Computed values

At the DFT-r2SCAN level, Tc₂TaLu (space group P4/mmm, tetragonal) shows a ρ_calc of 13.22 g/cm3, a cohesive energy of 6.44 eV atom⁻¹ and a DOS at EF of 0.78 per eV per atom. At the r2SCANh level, Zn₄KAsP₂ (space group P4/mmm, tetragonal) shows a calculated energy band gap of 1.14 eV. According to DFT-r2SCAN, Mn₂TlF₆ (space group Fm3̄m, cubic) has a ρ_calc of 5.37 g/cm3, an energy above the convex hull of competing phases of 20 meV atom⁻¹, a cohesive energy of 4.22 eV atom⁻¹ and a DOS at EF of 0.16 per eV per atom. According to DFT-r2SCAN, BeYB (space group P6₃/mmc, hexagonal) has a formation energy of -0.25 eV atom⁻¹. Experimentally, FeGaO3 (Pc2_1n, Pna21) has an ordered moment of 3.9 μB (for Fe, Fe1 site). Experimentally, FeGaO3 (orthorhombic Pc2_1n, Pna21) has a saturation moment per atom of 0.09 μB (ceramic, 5 K, vibrating sample magnetometry). At the r2SCAN+U level, FeGaO₃ (gallium iron oxide) (space group P6₃/mmc, hexagonal) shows a site magnetic moment (max.) of 3.70 Bohr magnetons, a saturation magnetisation μ_0M_s of 0.00 T and an energy of the lowest non-ferromagnetic order relative to the ferromagnetic state of -286 meV per magnetic atom. At the DFT-r2SCAN level, Au2Ga3Sn (space group Pn-3m) shows a total magnetic moment per atom of 0.00 Bohr magnetons per atom. According to DFT-PBE, Pb₃Ba₅O (space group I4/mcm, tetragonal) has a ρ_calc of 6.07 g/cm3, an energy above the convex hull of competing phases of 42 meV atom⁻¹, a cohesive energy of 3.37 eV atom⁻¹ and a DOS at EF of 1.19 per eV per atom. According to DFT-r2SCAN, CdCuOCl (space group R3m, rhombohedral) has a formation energy of -0.91 eV atom⁻¹. At the DFT-r2SCAN level, PbZnCa (space group P6₃/mmc, hexagonal) shows an atomic volume of 26.1 Å³ per atom. According to r2SCAN+rVV10, Cs₂HfF₆ (caesium hexafluorohafnate) (space group P3̄m1, trigonal) has a modulus of rigidity (G) of 15 GPa and a modulus of elasticity of 38 GPa. According to DFT-r2SCAN, Sc₂CaGe₂ (space group I4/mmm, tetragonal) has a formation energy of -0.67 eV atom⁻¹. According to r2SCAN+rVV10, BaAg2C3S2 (space group R-3m) has a formation energy of -0.61 eV atom⁻¹. At the DFT-r2SCAN level, BaCd2Sn2 (space group I4/mmm) shows a ρ_calc of 6.77 g/cm3, a cohesive energy of 2.57 eV atom⁻¹ and a DOS at EF of 0.301 per eV per atom. According to r2SCAN+rVV10, Co₅Se₄I₂ (space group P3̄m1, trigonal) has a ρ_calc of 6.86 g/cm3, an energy above the convex hull of competing phases of 74 meV atom⁻¹, a cohesive energy of 3.73 eV atom⁻¹ and a DOS at EF of 0.41 per eV per atom. According to DFT-PBE, Cr2TiO6 (space group C2/c) has a site magnetic moment (max.) of 1.70 Bohr magnetons, a saturation magnetisation μ_0M_s of 0.47 T, a spin polarization ratio at the Fermi energy (absolute value) of 100 % and an energy of the lowest non-ferromagnetic order relative to the ferromagnetic state of 13 meV per magnetic atom. According to DFT-r2SCAN, Th₂FeS₅ (space group C2/c, monoclinic) has an atomic volume of 21.6 Å³ per atom. According to DFT-r2SCAN, NaBH₄S₄ (space group Pc, monoclinic) has a formation energy of -0.47 eV atom⁻¹. According to DFT-r2SCAN, Al₃Fe₃Mn₄V (space group Cmcm, orthorhombic) has a site magnetic moment (max.) of 3.70 Bohr magnetons, a saturation magnetisation μ_0M_s of 0.00 T and a spin polarization ratio at the Fermi energy (absolute value) of 9 %. At the DFT-PBEsol level, AlBe₂Pt₅Sc₂ (space group P4/mbm, tetragonal) shows an isochoric thermal pressure coefficient γV at 300 K calculated with PBEsol of 4.91 MPa/K. At the DFT-HSE06 level, CrCuSrF₇ (space group C2/c, monoclinic) shows a calculated energy band gap of 4.36 eV. According to r2SCAN+rVV10, Hf₃Tl₂Se₄Br₆ (space group P3̄, trigonal) has an atomic volume of 29.4 Å³ per atom. According to rev-vdW-DF2, AlOI (aluminum oxide iodide) (space group Pmmn, orthorhombic) has a total magnetic moment per atom of 0.00 Bohr magnetons per atom. At the DFT-r2SCAN level, Cs2Cr3SnO12 (space group R32) shows a ρ_calc of 4.02 g/cm3, an energy above the convex hull of competing phases of 26 meV atom⁻¹ and a cohesive energy of 4.65 eV atom⁻¹. At the DFT-HSE06 level, Be₄YKN₄ (space group P4/mcc, tetragonal) shows a calculated minimum direct energy gap of 3.41 eV. Experimentally, KY2CuS4 (Cmcm) has a volume of 22.50 Å³/atom (diffraction). At the DFT-r2SCAN level, KY2CuS4 (space group C2/m) shows an atomic volume of 23.0 Å³ per atom. At the PBEsol+U+V (U and V by linear response) level, β-MnS (space group F-43m) (element: Mn) shows a maximum local magnetic moment (PBEsol+U+V) of 4.29 Bohr magnetons. According to r2SCAN+rVV10, Fe₂AsSe₃ (space group C2/m, monoclinic) has a total magnetic moment per atom of 0.00 Bohr magnetons per atom. As measured, MnPtF6 (R-3) has a volume of 13.30 Å³/atom (diffraction). According to r2SCAN+U+rVV10, MnPtF6 (space group R-3) has an atomic volume of 12.7 Å³ per atom. At the DFT-r2SCAN level, Sc5N4 (space group R-3m) shows an atomic volume of 12.9 Å³ per atom. According to DFT-r2SCAN, RbMnFeSe3 (space group C2221) has an atomic volume of 28.2 Å³ per atom. According to r2SCAN+U, FeClF (space group P2₁, monoclinic) has a total magnetic moment per atom of 0.00 Bohr magnetons per atom. Measurements on FeCrO3 (R-3c) find a density of 5 g/cm³. According to DFT-r2SCAN, FeCrO3 (space group C2/m) has a ρ_calc of 4.85 g/cm3, an energy above the convex hull of competing phases of 23 meV atom⁻¹ and a cohesive energy of 5.37 eV atom⁻¹.